Calculated properties

Task: estimate the HSE06 result for AlReO4 in C2/m.
Answer: calculated band-gap energy 0.40 eV

In the lab, K2Se (Fm-3m) shows a volume of 37.69 Å³/atom (diffraction).
Q: What does r2SCAN give for K2Se in Pnma?
A: The V/N is 34.1 Å^3/atom.

Task: estimate the r2SCAN result for Li4PtAg in P-3m1.
Answer: net spin moment 0.00 μB/atom

Task: estimate the the Bethe-Salpeter equation (on r2SCAN's bands) result for SeO2 in P42/mbc.
Answer: S1 exciton binding energy (BSE) 1.109 eV, energy separation from S1 to the first bright excitonic state 19 meV, offset above S1 of the lowest singlet exciton that is not optically dark 19 meV, total oscillator strength of the first bright excitonic transition 3.64 per nm³, polarization-maximized oscillator strength of the lowest bright excitonic transition 10.9 per nm³ and exciton singlet–triplet splitting 565.4 meV

Task: estimate the r2SCAN, at 0 K, by one route result for CuZn2ScS4 in R3m.
Answer: spontaneous polarisation 10.8 μC/cm2

Task: estimate the r2SCAN result for MgSnO3 in R3m.
Answer: V/N 11.7 Å^3/atom

Q: What does r2SCAN give for LuReB2 in Pnma?
A: The formation energy is -0.66 eV/atom.

Task: estimate the HSE06 result for PbFCl-type BiOBr.
Answer: net spin moment 0.00 μB/atom

Q: What does r2SCAN give for Dy2O2Te in C2/c?
A: The density ρ is 8.38 g/cm3 and the ΔE vs. competing phases is -128 meV per atom.

Q: What does r2SCAN give for Cd2GaTe2Br3 in P3m1?
A: The net spin moment is 0.00 μB/atom.

Task: estimate the r2SCAN result for CsGaGe2O6 in C2221.
Answer: V/N 17.9 Å^3/atom

Experimentally, Li3N (P6/mmm) has a density of 1.2954 g/cm³ (hexagonal).
Q: What does LDA give for α-Li3N?
A: The density ρ is 1.41 g/cm3.

Q: What does r2SCAN give for CuTh2N3 in Immm?
A: The calculated band-gap energy is 0.48 eV.

Task: estimate the r2SCAN result for LiGeCl3 in P63.
Answer: V/N 24.7 Å^3/atom

Q: What does r2SCAN, averaged at 300 K give for Tl2HfCl6 in Fm-3m?
A: The ⟨mh*⟩ is 1.906 mₑ.

Q: What does r2SCAN give for KH2F3 in Immm?
A: The V/N is 14.9 Å^3/atom.